According to r2SCAN+rVV10, cubic Mg6Sb3P (Ia-3) has an enthalpy of formation of -0.54 eV/atom.
According to r2SCAN+U, Mo8O21 (C2) has a max. AM spin splitting of 0.48 eV, an average altermagnetic (AM) splitting of opposite-spin bands of 0.111 eV and an energy gain of the most stable altermagnetic configuration over the lowest non-altermagnetic one of 0.7 meV per magnetic atom.
According to r2SCAN+rVV10, tetragonal Hg3BeSe4 (I-42m) has an enthalpy of formation of -0.39 eV/atom.
According to r2SCAN+rVV10, Cr2SnBi4 (P-3m1) has a total magnetic moment per atom of 0.00 Bohr magnetons per atom.
At the r2SCAN+rVV10 level, SiTe3 (P21/c) shows a ρ_calc of 4.98 g/cm3, a formation energy ΔEcp relative to the most competing phases of 41 meV/atom and a cohesive energy per atom of 3.10 eV/atom.
According to r2SCAN, monoclinic MgRu2O5 (P21/c) has an enthalpy of formation of -1.58 eV/atom.
According to r2SCAN+U, monoclinic Fe2MoO6 (C2) has a G of 14 GPa and an E-modulus of 37 GPa.
At the r2SCAN level, TaMo2C2 (R-3m) shows a ρ_calc of 11.03 g/cm3, a formation energy ΔEcp relative to the most competing phases of 64 meV/atom, a cohesive energy per atom of 7.18 eV/atom and a N(EF) of 0.44 per eV per atom.
According to r2SCAN, monoclinic LaYIrO5 (C2/m) has a largest atomic magnetic moment of 1.01 μB, a magnetization of 0.00 T and a lowest energy among non-FM spin configurations, referenced to FM of -27 meV per magnetic atom.
At the r2SCAN level, monoclinic Zn2PN3 (Cc) shows an average volume per atom of 10.4 Å^3/atom.
According to r2SCAN, ScZn2Ge3 (R-3m) has an average volume per atom of 19.8 Å^3/atom.
According to r2SCAN, tetragonal MgCo (P4/nmm) has an enthalpy of formation of 0.08 eV/atom.
According to a learned potential, on a structure that the potential relaxed and DFT didn't, orthorhombic cupric oxide (Pbam) has an equilibrium volume V0 from ML force field relaxation only (no DFT relaxation) of 10.24 Å^3/atom, an E_f (MLIP energy and geometry, not DFT-relaxed) of -0.730 eV/atom and a MLIP energy above competing phases (MLIP-relaxed structure, no DFT relaxation) of 34 meV/atom. In experiments on CuO (C2/c), the volume is 10.13 Å³/atom (diffraction) and the formation enthalpy is -157.32 kJ/mol (298 K).
According to r2SCAN, triclinic Ba2HfNbTe6 (P1) has a ρ_calc of 6.24 g/cm3, a formation energy ΔEcp relative to the most competing phases of 56 meV/atom and a cohesive energy per atom of 4.30 eV/atom.
According to r2SCAN+U+rVV10, hexagonal Mg2MnSnO6 (P63/mcm) has a largest atomic magnetic moment of 2.58 μB, a magnetization of 0.00 T and a lowest energy among non-FM spin configurations, referenced to FM of -7 meV per magnetic atom.
At the HSE06 level, rhombohedral Fe3MoO6 (R-3) shows an average volume per atom of 10.9 Å^3/atom.